compound	symmetry	system	functional	volume [Å³ per atom]	experiment
MoV	Pm-3m	-	DFT (LDA)	13.7	-
SrMgAu2In2	P-3m1	-	PET-MAD-S 1.6 (machine-learned potential)	23.8	-
MgSbO2F	P21/m	+1% uniaxial strain along [001]	vdW-DF	15.1	-
KAuC2	P4/mmm	-	DFT (PBEsol)	23.1	-
MgGa2GeN4	Pm	-	DFT (LDA)	11.4	-
La2SeF2Cl2	R-3m	[1-100] axis strained uniaxially by -2.4%	HSE06+D3(BJ)	21.6	-
Ba3Zn2As4	C2/m	-	HISS	28.0	volume 28.08 Å³/atom (296 K, diffraction)
In2BP3	I-4m2	-3% uniaxial strain along [001]	SOGGA	19.7	-
Rb2LuInI6	Fm-3m	-	DFT (PBEsol)	46.8	-
Sc3IrRuTl	I4/mmm	-	PET-OMat-S (machine-learned potential)	18.9	-
SnSiGe2	P-4m2	external pressure of 1 GPa	GFN1-xTB (tight binding)	24.9	-
Mg3ZnO4	P-6m2	external pressure of 1.5 GPa	PET-MAD-S 1.6 (machine-learned potential)	10.9	-